First-principles data

monoclinic As2Te3 | r²SCAN | calculated smallest direct gap 0.649 eV [experimental value: band gap 1.0 eV (298 K)]
monoclinic Li2ScBiS4 (C2/m) | GGA-PBE | calculated smallest direct gap 1.818 eV
vacancy-ordered double perovskite Rb2SnBr6 (Fm-3m) | HSE | calculated smallest direct gap 2.333 eV
orthorhombic Ga2AlSbAs2(010) (Imm2), 8.3 Å thick layer | GGA-PBEsol | calculated smallest direct gap 0.959 eV
α-Ga2O3(0001), 9.0 Å thick layer | HSE06@PBE | calculated smallest direct gap 4.677 eV [experimental value: bulk Ga2O3 (corundum, R-3c): smallest direct gap 5.32 eV]
rhombohedral Ga3Al2P5(11-20) (R3m), 7.8 Å thick layer | HSE | calculated smallest direct gap 2.413 eV
HgZnSeTe (P3m1), (11-20) surface, 8.5 Å film | GGA-PBEsol | calculated smallest direct gap 1.224 eV
In3GaSe4 (Cm), sheet, 2 layers | HSE06@PBE | calculated smallest direct gap 1.703 eV
monoclinic In3AlGa2P3As3(010) (Cm), 12.2 Å thick layer | GGA-PBEsol | calculated smallest direct gap 1.132 eV
wurtzite AlAs(10-10) (P6_3mc), 3.4 Å thick layer | LDA | calculated smallest direct gap 2.414 eV [experimental value: bulk AlAs (F-43m): smallest direct gap 3.13 eV]
rhombohedral Cs2TiCl3Br3(11-20) (R3m), 11.1 Å thick layer | HSE | calculated smallest direct gap 2.916 eV
wurtzite AlSb(11-20) (P6_3mc), 4.4 Å thick layer | LAK | calculated smallest direct gap 1.891 eV [experimental value: bulk AlSb (zincblende, F-43m): smallest direct gap 2.3 eV (0 K, at zone centre)]
monoclinic WMoS2Se2 (Cm), isolated sheet, 1L nanosheet | HSE06@PBE | calculated smallest direct gap 2.296 eV [experimental value: WMoS2Se2 (alloy, P63/mmc): optical gap 1.74 eV (nanostructure, UV-Vis absorbance)]
alpha-quartz SiO2 (P3121), (0001) surface, 5.5 Å film | GGA-PBE | calculated smallest direct gap 3.473 eV [experimental value: bulk SiO2 (P42/mnm): optical gap 8.75 eV (single crystal, 290 K, optical absorption threshold)]
monoclinic Al5InP6(010) (Cm), 11.7 Å thick layer | HSE | calculated smallest direct gap 2.366 eV
trigonal SrGaSiH(11-20) (P3m1), 8.4 Å thick layer | GGA-PBE | calculated smallest direct gap 0.750 eV